Task: estimate the vdW-DF3-opt2 result for Hg5ZnSe2Te4 (space group P3m1).
Answer: atomic volume 32.6 Å^3/atom

Q: What does MACE-MPA-0 (machine-learned potential) give for NbIr3 (space group P63/mmc)?
A: The atomic volume is 15.1 Å^3/atom.
In experiments on NbIr3 (Pm-3m), the volume is 14.75 Å³/atom (diffraction).

Task: estimate the HSE06+D3 result for trigonal AlGaSeS (space group P3m1).
Answer: atomic volume 23.6 Å^3/atom

Q: What does DFT-LDA give for rhombohedral ZrSeS (space group R3̄m) (2 + 2 superlattice)?
A: The atomic volume is 22.7 Å^3/atom.

Q: What does r2SCAN meta-GGA give for BaSr2Mg (space group P4mm)?
A: The atomic volume is 49.4 Å^3/atom.

Task: estimate the HSE06 hybrid DFT result for tetragonal Cd₄SSeTe₂ (space group I4̄).
Answer: atomic volume 31.0 Å^3/atom

Q: What does r2SCAN meta-GGA give for trigonal SnIn (space group P3̄m1) (2 + 2 superlattice)?
A: The atomic volume is 26.8 Å^3/atom.

Q: What does EAM (force field) give for cubic CuCo₄Ta (space group F4̄3m)?
A: The atomic volume is 12.4 Å^3/atom.

Q: What does HSE06 hybrid DFT give for orthorhombic HgCd₂Se₂Te (space group Imm2)?
A: The atomic volume is 31.1 Å^3/atom.

Q: What does DFT (PBEsol) give for rhombohedral SnGeSeTe (space group R3m)?
A: The atomic volume is 26.4 Å^3/atom.

Task: estimate the DFT (PBEsol) result for tetragonal Cd₂SiGeN₄ (space group I4̄) (1 + 1 superlattice).
Answer: atomic volume 12.4 Å^3/atom

Task: estimate the DFT (PBEsol) result for trigonal bismuth oxide (space group P3̄m1).
Answer: atomic volume 15.2 Å^3/atom
As measured, Bi2O3 (P-421c) has a volume of 16.88 Å³/atom (diffraction).